compound	space group	case	method	volume [Å³/atom]	measured
CdBr3	C2	-	DFT-PBEsol	36	-
Al4NbMg	#216	-	DFT-HSE06	17	-
Sn8GeSi	I-4	-	PET-OMAD-S (machine-learned potential)	32	-
TiS2	#14	-	GFN1-xTB (tight binding)	17	TiS2 (C2/m): volume = 39.12 Å³/atom (diffraction)
Mo5W3	#99	-	PET-MAD-S 1.6 (machine-learned potential)	16	-
AlHf4N2Te	#187	-	DFT-r2SCAN	16	-
Na6OTe2	#164	-	DFT-r2SCAN	23	-
Cd2RbBO3Cl2	#155	-	SevenNet-l3i5 (machine-learned potential)	27	-
CdMgS2	#160	+1% uniaxial strain along [0001]	DFT-r2SCAN	24	-
Hg2Cd2SSeTe2	#35	-	Stillinger-Weber (force field)	30	-
Mg4BrClI6	Cm	-	r2SCAN+D3(BJ)-ATM	33	-
AlKPH	#186	-	PET-OMat-S (machine-learned potential)	21	-